At the r²SCAN level, Hg2SSe in Pmmn shows a mass per unit volume of 9.454 g/cm³, a mean nearest-neighbour distance of 2.761 Å, a lattice parameter a of 3.952 Å, a length of lattice vector b of 5.742 Å, a unit-cell parameter c of 7.929 Å and a mean bond length between the Hg site and its 6 nearest neighbours of 2.823 Å.
According to r²SCAN, InSn<sub>2</sub>TaO<sub>6</sub> in Fm-3m, no. 225 has a formation enthalpy of -1.88 eV per atom.
According to GGA-PBEsol, In<sub>7</sub>NAs<sub>3</sub>P<sub>3</sub> in R3m, no. 160 has a calculated energy gap of 0.00 eV.
At the rev-vdW-DF2 level, Sr2MnBr6 in R-3 shows a highest spin moment of any atom of 4.399 μ_B.
According to r2SCAN+D3(BJ), TiV<sub>3</sub>In<sub>2</sub>Ge<sub>2</sub> in P3m1, no. 156 has an average volume per atom of 17.4 Å³ per atom.
At the r2SCAN+rVV10 level, Ge<sub>2</sub>Ga<sub>2</sub>Te<sub>5</sub> in P-3m1, no. 164 (biaxial ε<sub>∥</sub> = +0.5%, (0001) plane) shows an out-of-plane strain normal to (0001) of -0.438 %.
At the GGA-PBEsol level, W2VO6 in P42/mnm (remark: doubtful) shows a minimum optical phonon frequency ω<sub>min</sub> at the Γ point (imaginary modes negative) of 129.2 cm⁻¹.
According to SevenNet-0 (machine-learned potential), CrB<sub>2</sub> in R-3m, no. 166 (biaxial ε<sub>∥</sub> = +2.4%, (10-10) plane) has an average volume per atom of 8.2 Å³ per atom. When unstrained CrB2 (P6/mmm) is measured, the volume is 7.82 Å³/atom (diffraction).
According to r²SCAN, SrAuP in I-4m2, no. 119 has a calculated energy gap of 0.00 eV.
At the LAK level, Sn<sub>3</sub>Sb<sub>6</sub>Te<sub>11</sub>Se in Cm, no. 8 (remark: doubtful: it includes the strain energy of another functional's geometry) shows a formation enthalpy of -0.06 eV per atom.
At the rSCAN level, MnCr2PbSe6 in R3 shows a near-Fermi-level density of states (DOS, window half-width ≈ 0.2 eV) of 0.301 states/eV per atom, a spin polarization near the Fermi level of 77.81 % and a highest spin moment of any atom of 3.799 μ_B.
According to r2SCAN+SOC, Fe<sub>2</sub>CoGe in F-43m, no. 216 has a calculated energy gap of 0.00 eV.
At the optB88-vdW level, Ru<sub>3</sub>Ni in I4/mmm, no. 139 (P = 2 GPa) shows a near-Fermi-level density of states (DOS, window half-width ≈ 0.2 eV) of 1.359 states/eV per atom and an average Fermi velocity of 3.382 10⁵ m/s.
According to DFT-LDA, Ba<sub>2</sub>CuO<sub>3</sub> in Immm, no. 71 (biaxial ε<sub>∥</sub> = +3.6%, (001) plane) has a near-Fermi-level density of states (DOS, window half-width ≈ 0.2 eV) of 0.112 states/eV per atom, an elastic strain energy of 19.66 meV per atom and a mean biaxial stress (tension positive) of 5.285 GPa.
According to r²SCAN, Rh<sub>2</sub>CoAl<sub>4</sub> in P4/mmm, no. 123 has a near-Fermi-level density of states (DOS, window half-width ≈ 0.2 eV) of 0.429 states/eV per atom, a Hill-averaged shear modulus G<sub>H</sub> of 76.37 GPa, a Young's modulus E in the Hill approximation of 199.2 GPa, a C<sub>11</sub> of 295.8 GPa, a C<sub>12</sub> of 88.07 GPa and a C<sub>13</sub> of 121.2 GPa.
At the WC level, Cu<sub>2</sub>CoSnS<sub>4</sub> in Fmm2, no. 42 shows a magnetic moment per atom of 0.00 μ_B/atom.